HSE06+BSE predicts that rhombohedral PbNiH6 (R-3m, #166) (+2.4% equibiaxial strain in (10-10)) has a 589 nm refractive index with excitonic contributions included of 3.352.
r2SCAN gives monoclinic ordered SnSi0.5Ge2.5C (Cm, #8) (-1% equibiaxial strain in (001)) a DOS near EF (about ±0.2 eV) of 0.089 states/eV per atom, an E_strained − E_unstrained of 2.178 meV per atom and a mean in-plane normal stress in the tension-positive convention of -1.599 GPa.
vdW-DF3-opt2 gives cubic VCs3Te4 (I-43m, #217) a theoretical minimum direct band gap of 0.829 eV.
BEEF-vdW predicts that monoclinic BiCdPb3 (P2_1/m, #11) (lattice fixed to that of In3CdBi) has a DOS near EF (about ±0.2 eV) of 0.538 states/eV per atom.
PET-OMat-S (machine-learned potential) predicts that MnP-type tungsten phosphide (+1.8% shear, axes [001] and [100]) has an E_strained − E_unstrained of 2.208 meV per atom and a τ_shear of 2.633 GPa.
rMS-RPBEl gives EuCu2Si2 (I4/mmm) (at 4 GPa) a DOS near EF (about ±0.2 eV) of 1.185 states/eV per atom, a DOS spin polarization near EF of 75.04 % and a maximum local spin moment of 6.417 μ_B.
PBEsol gives Li7TaO6 (R3) an optical transition energy (median) of 8.467 eV.
PBEsol gives trigonal BiYO3 (P-3m1, #164) a volume per atom of 14.2 Å^3/atom.
When Co (cubic close-packed (fcc), nanocrystalline, Fm-3m) is measured, the ordered moment is 1.8 μB (film, 21.6 nm, for Co, 300 K, SQUID magnetometry). rSCAN gives Co (Fm-3m) a DOS near EF (about ±0.2 eV) of 0.670 states/eV per atom, a Fermi-surface average of vF of 5.266 10⁵ m/s, a DOS spin polarization near EF of -62.33 % and a maximum local spin moment of 1.867 μ_B.
HSE06+BSE gives cubic GeF4 (germanium tetrafluoride) (I-43m, #217) (at 1 gigapascals) a binding energy of the lowest Q = 0 exciton of 3.346 eV, a lowest bright exciton energy of 5.640 eV, an optical absorption threshold at 10 per micron of 5.428 eV, a 589 nm reflectivity of 3.442 % and a refractive index at 589 nm of 1.456.
r2SCAN predicts that TaNb2MoCo8 (P3m1) has a ρ_calc of 10.08 g cm⁻³, an average nearest-neighbor distance ⟨dNN⟩ of 2.488 angstrom, a lattice parameter a of 4.767 angstrom, a length of lattice vector c of 7.818 angstrom and an average of the 16 shortest interatomic distances from the Mo site of 2.818 angstrom.
PBEsol predicts that CrCu2ZnN (P4/mmm) has a lowest optical-branch frequency at the BZ center (negative for an imaginary mode) of 97.86 1/cm.
PET-OMAD-S (machine-learned potential) gives orthorhombic Pt6GeSi2 (Cmcm, #63) a volume per atom of 15.6 Å^3/atom.
SOGGA gives monoclinic NiSrP6 (C2/m, #12) a volume per atom of 18.5 Å^3/atom.
AM05 predicts that orthorhombic BiNiBa4O8 (Cmmm, #65) (ε_[001] = +3%, uniaxial) has a theoretical bandgap of 0.00 eV.
r2SCAN gives orthorhombic InPd2Sr (Pmma, #51) (-2% equibiaxial strain in (001)) a maximum distance from Pd to its first-shell neighbors of 3.397 angstrom and a strain along the (001) plane normal of 1.602 %.
GFN1-xTB (tight binding) gives B4N2PSb (Cm) a DOS near EF (about ±0.2 eV) of 0.105 states/eV per atom.
PET-OMat-S (machine-learned potential) predicts that rhombohedral SnCu4Mn (R3m, #160) has an E_f of 0.05 eV atom⁻¹.
PBEsol gives monoclinic SnAu2SbBi2 (Cm, #8) (at 1 gigapascals) a volume per atom of 26.5 Å^3/atom.
When unstrained Os4LaAs12 (Im-3) is measured, the band gap is 0 eV (a metal, no gap). PBEsol gives cubic Os4LaAs12 (Im-3, #204) (ε_[111] = -0.8%, uniaxial) a theoretical bandgap of 0.00 eV.
BEEF-vdW predicts that tetragonal NiCo5Al2 (I4/mmm, #139) has a theoretical bandgap of 0.00 eV.
PBEsol+SOC gives tetragonal Ni4PdPt3 (P4mm, #99) a net magnetic moment μ of 0.43 μB per atom.
HSE06 gives monoclinic AgAu (P2_1/m, #11) a theoretical bandgap of 0.00 eV.
SevenNet-l3i5 (machine-learned potential) gives tetragonal PdZr2Si2 (P4/mbm, #127) (remark: without LO-TO splitting) a highest Γ-point phonon frequency of 434 1/cm.